DFT results

DFT (PBEsol) predicts that the lead titanium tin oxide Pb<sub>3</sub>Ti<sub>2</sub>SnO<sub>9</sub> (Cm) has a conduction-band effective mass of 1.33 mₑ.
DFT (PBEsol) gives Rb6AuCuO2 (P-6m2) a lattice parameter a of 7.487 Å, a c-axis lattice parameter of 6.869 Å, a calculated density of 4.010 g/cm^3, a mean distance to the closest neighbouring atom of 2.870 Å, a shortest Cu–neighbor distance in the first coordination shell of 3.746 Å and a maximum distance from Cu to its first-shell neighbors of 4.650 Å.
DFT-LDA predicts that a freestanding sheet of titanium tin sulfide TiSn<sub>2</sub>S<sub>6</sub> (isotropic in-plane strain of -0.75%) has an IP of 6.41 eV.
PBE+D3(BJ) gives tetradymite-type Sb<sub>2</sub>SeTe<sub>2</sub> (under biaxial strain of +0.75% in the (0001) plane) a strain energy of 0.774 meV/atom and an average in-plane normal stress (+ tensile, − compressive) of 0.568 GPa.
r²SCAN+D4 predicts that the cadmium telluride CdTe has a calculated band-gap energy of 1.21 eV. Experiment gives it a band gap of 1.49 eV (300 K).
HSE06@PBE predicts that a freestanding sheet of silver indium iodide AgInI<sub>2</sub> (uniaxial ε = -1.6% along the shortest lattice translation) has an IP of 5.89 eV.
SCAN predicts that bromargyrite (AgBr) has a mean atomic volume of 23.9 Å³/atom. Measurements on it find a volume of 24.04 Å³/atom (diffraction).
PET-OMat-S (machine-learned potential) predicts that Ce<sub>2</sub>GaSb<sub>4</sub>As (I4mm) (under biaxial strain of -3.6% in the (001) plane) has a strain energy of 24.49 meV/atom and an average in-plane normal stress (+ tensile, − compressive) of -4.345 GPa.